DFT results

r²SCAN predicts that a (110) slab of SnSe (stannous selenide) (space group #139) (d$_{slab}$ = 6.0 Å) has an E$_{vac}$ − E$_{CBM}$ of 3.89 eV. Measurements on SnSe (orthorhombic (GeS-type, Pnma)) find an electron affinity of 4.03 eV ((100) face, photoemission plus optical absorption).

HSE06 gives a (010) slab of Ag$_{2}$NiGaF$_{8}$ (space group #65) (d$_{slab}$ = 7.4 Å) (remark: doubtful) an E$_{vac}$ − E$_{CBM}$ of 7.77 eV.

HISS gives the (11-20) surface of Ca2NH (space group R-3m) (10.6 Å film) an E$_{vac}$ − E$_{CBM}$ of 1.27 eV.

mBEEF gives a (11-20) slab of LiBaBi (space group #194) (d$_{slab}$ = 9.9 Å) an E$_{vac}$ − E$_{CBM}$ of 2.55 eV.

PBEsol gives a (110) slab of Cs$_{2}$TiF$_{6}$ (cesium hexafluorotitanate(IV)) (space group #225) (d$_{slab}$ = 6.4 Å) an E$_{vac}$ − E$_{CBM}$ of 3.05 eV.

HSE06 gives the (10-10) surface of ScGaO3 (space group P63/mmc) (11.4 Å film) an E$_{vac}$ − E$_{CBM}$ of 3.22 eV.

vdW-DF2 gives a (010) slab of Ir$_{2}$S$_{3}$ (diiridium trisulfide) (space group #60) (d$_{slab}$ = 12.0 Å) an E$_{vac}$ − E$_{CBM}$ of 5.25 eV.

BLYP+D3 gives a (11-20) slab of RbTlS (space group #156) (d$_{slab}$ = 4.3 Å) an E$_{vac}$ − E$_{CBM}$ of 1.20 eV.

SOGGA gives a (11-20) slab of ordered AlAs$_{0.4}$Sb$_{0.6}$ (space group #160) (d$_{slab}$ = 4.2 Å) an E$_{vac}$ − E$_{CBM}$ of 3.73 eV.

HSE06 predicts that a (010) slab of IrSiTe (space group #14) (d$_{slab}$ = 9.4 Å) has an E$_{vac}$ − E$_{CBM}$ of 4.72 eV.

HSE06 gives a (100) slab of ordered Mg$_{0.2}$Cd$_{0.4}$Hg$_{0.4}$Se (space group #119) (d$_{slab}$ = 8.6 Å) an E$_{vac}$ − E$_{CBM}$ of 4.33 eV.

HSE06 predicts that an ultrathin sheet of PdSeICl (space group #2) (1-layer slab) has an E$_{vac}$ − E$_{CBM}$ of 4.40 eV.

r²SCAN predicts that a (10-10) slab of ordered Cs$_{0.5}$K$_{0.5}$NaTe (space group #164) (d$_{slab}$ = 13.9 Å) has an E$_{vac}$ − E$_{CBM}$ of 2.46 eV.

HSE03 predicts that a (010) slab of PtGeTe (space group #29) (d$_{slab}$ = 12.6 Å) has an E$_{vac}$ − E$_{CBM}$ of 5.03 eV.

HSE06 gives a (001) slab of SnSSe (space group #216) (d$_{slab}$ = 10.6 Å) an E$_{vac}$ − E$_{CBM}$ of 4.98 eV.

PBEsol+D3(BJ) gives a (11-20)-oriented slab of ordered Cs$_{0.8}$K$_{0.2}$H (film thickness ~9 Å, plane indexed on the ordered lattice, Rb replacing the outermost Cs atoms) an E$_{vac}$ − E$_{CBM}$ of 0.34 eV.

HSE06 predicts that a (100)-oriented slab of ordered Cd$_{0.6}$Zn$_{0.4}$S (approximately 8 Å thick, {110} in cubic notation, with tellurium replacing the outermost sulfur) has an E$_{vac}$ − E$_{CBM}$ of 3.32 eV.

SOGGA predicts that a (11-20) slab of NaBeP (space group #194) (d$_{slab}$ = 5.5 Å) has an E$_{vac}$ − E$_{CBM}$ of 3.20 eV.

HISS+SOC predicts that a (100) slab of Pb$_{4}$SnS$_{5}$ (space group #12) (d$_{slab}$ = 12.0 Å) has an E$_{vac}$ − E$_{CBM}$ of 3.83 eV.

HISS predicts that the (311) surface of CaF2 (space group Fm-3m) (6.5 Å film) has an E$_{vac}$ − E$_{CBM}$ of 1.39 eV.

r²SCAN gives a (110) slab of beta-TaNO (d$_{slab}$ = 7.0 Å) an E$_{vac}$ − E$_{CBM}$ of 3.46 eV.

HSE06 predicts that the (010) surface of PbSnS2 (space group C2/m) (4.1 Å film) has an E$_{vac}$ − E$_{CBM}$ of 3.06 eV.

r2SCAN+D3(BJ)-ATM gives a (010) slab of In$_{2}$TeMoO$_{8}$ (space group #65) (d$_{slab}$ = 6.9 Å) an E$_{vac}$ − E$_{CBM}$ of 4.63 eV.

HSE06 predicts that a neutral Al-on-Na antisite defect in a sheet of NaAlP$_{2}$Se$_{6}$ (calculated in a cell of 40 atoms) has an E$_{vac}$ − E$_{CBM}$ of 3.94 eV.